Formula & Space group & experimental value & Functional & K$_0$ [GPa] \\
\hline
GaTaFe$_2$ & Fm-3m, no. 225 & - & r2SCAN & 160 \\
Mo$_3$Rh$_2$O$_{12}$ & Pbcn, no. 60 & - & r2SCAN+U & 41 \\
Ni$_4$ZrHf$_3$ & Imm2, no. 44 & - & r2SCAN & 158 \\
MgYLaTeSe$_3$ & Pnma, no. 62 & - & r2SCAN & 47 \\
Mo$_2$W$_2$C$_3$ & Pmn2$_1$, no. 31 & - & r2SCAN & 346 \\
Sc2W3O12 & Pbcn & - & r2SCAN & 35 \\
MgLiNaGeSe$_4$ & I-4, no. 82 & - & r2SCAN+rVV10 & 29 \\
Rh2O3(III)-type indium sesquioxide & - & bulk modulus = 189 GPa (powder, synchrotron XRD in a diamond anvil cell) & r2SCAN+rVV10 & 181 \\
V$_4$TlSe$_4$S$_4$ & Cm, no. 8 & - & r2SCAN & 26 \\
K3Mg2Cl7 & I4/mmm & - & r2SCAN+rVV10 & 31 \\
Rb2Ba3Au18 & R-3m & - & r2SCAN+rVV10 & 60 \\
Cr$_5$Ge$_3$ & Cc, no. 9 & - & r2SCAN & 76 \\